Simulation summary

Task: estimate the PET-OMat-S (machine-learned potential) result for InNbTi2 (P4/mmm).
Answer: formation energy per atom -0.16 eV atom⁻¹

Task: estimate the r2SCAN result for CuMgKS2 (P2/c) (remark: doubtful).
Answer: directionally averaged hole effective mass (harmonic mean) 1.084 m_0

Q: What does LDA give for IrAgK2Cl6 (P-3m1)?
A: The lowest optical-branch frequency at the BZ center (negative for an imaginary mode) is -27.32 1/cm.

Q: What does vdW-DF3-opt1 give for Ni3Sn (P63/mmc) (-0.8% biaxial strain in the (0001) plane)?
A: The average volume per atom is 12.4 Å³ per atom.
When unstrained Ni3Sn (P63/mmc) is measured, the volume is 12.89 Å³/atom (diffraction).

Task: estimate the PBEsol result for Be2STe (I-42d).
Answer: bulk modulus K 76 GPa

Task: estimate the PET-OMat-S (machine-learned potential) result for Sc3CoNiZn (I4/mmm).
Answer: average volume per atom 16.6 Å³ per atom

Q: What does r2SCAN give for SrMn2As2 (I4/mmm) (at 0.5 GPa)?
A: The maximum spin magnetic moment on a single atom is 3.990 μ_B.
Measurements on SrMn2As2 (trigonal CaAl2Si2-type, P-3m1) at ambient pressure find an ordered moment of 3.6 μB (for Mn, neutron diffraction).

Task: estimate the PBEsol result for Ti3Nb3Al2C4 (P3m1).
Answer: calculated electronic band gap 0.00 eV

Task: estimate the r2SCAN result for KCu2BiCl6 (R-3).
Answer: formation energy per atom -1.14 eV atom⁻¹

Q: What does PBEsol give for AlCu2Ti (Fm-3m) (uniaxial strain ε = -3% along [110])?
A: The average volume per atom is 13.1 Å³ per atom.
As measured, unstrained AlCu2Ti (Fm-3m) has a volume of 13.66 Å³/atom (diffraction).

Task: estimate the SevenNet-0 (machine-learned potential) result for Ag3SeF2 (Immm) (remark: doubtful: it relaxed to a cell whose proportions differ from the given one's by over 8%).
Answer: formation energy per atom -0.72 eV atom⁻¹

Q: What does r2SCAN give for anatase titanium(IV) oxide (I4_1/amd) (uniaxial strain ε = -0.75% along [100])?
A: The low-frequency dielectric constant is 44.3.
When unstrained TiO2 (anatase, I41/amd) is measured, the static permittivity is 30.

Q: What does r2SCAN give for PtAu2 (P-3m1)?
A: The average volume per atom is 16.7 Å³ per atom.

Task: estimate the r2SCAN+D3(BJ)-ATM result for In4Se3S (R3m) (uniaxial strain ε = -0.5% along [11-20]).
Answer: strain energy 0.141 meV/atom and uniaxial stress (tension positive) -0.315 GPa

Task: estimate the PET-OMat-S+D3(BJ) (machine-learned potential) result for SeO2 (Pmc21) (remark: without LO-TO splitting).
Answer: top zone-centre optical mode 885 1/cm

Q: What does vdW-DF3-opt1 give for YLaCN2O2 (P3m1)?
A: The average volume per atom is 15.1 Å³ per atom.

Q: What does MACE-MPA-0 (machine-learned potential) give for CaH4O2BrCl (Cm) (remark: doubtful)?
A: The lowest optical-branch frequency at the BZ center (negative for an imaginary mode) is 42.50 1/cm.

Q: What does r2SCAN give for ZnPd4La (Cmmm) (-1.5% (100) biaxial strain)?
A: The lowest optical-branch frequency at the BZ center (negative for an imaginary mode) is 57.75 1/cm.

Q: What does r2SCAN give for SnGe4 (R3m) (uniaxial strain ε = -0.8% along [0001])?
A: The average volume per atom is 25.1 Å³ per atom.

Task: estimate the HSE06 result for SnCd4Se5 (I4/mmm).
Answer: formation energy per atom -0.56 eV atom⁻¹

Task: estimate the MS-B86bl result for TiV2MoN4 (P3m1).
Answer: calculated electronic band gap 0.00 eV

Q: What does AM05 give for Ta2LuYO8 (C2)?
A: The electron effective mass m* is 1.30 m_0.

Q: What does PBEsol give for Ru2LiB2 (P4/mbm)?
A: The lowest optical-branch frequency at the BZ center (negative for an imaginary mode) is 137.6 1/cm, the phonon-limited basal-plane resistivity at room temperature is 35.42 μΩ-cm, the ρph(300 K) along c is 44.84 μΩ-cm, the electron-phonon coupling parameter is 0.484 and the mean free path le of conduction electrons at room temperature is 4.603 nm.

Task: estimate the LDA result for Rb2K2SeS (Pmn21) (-0.5% biaxial strain in the (010) plane).
Answer: calculated electronic band gap 1.87 eV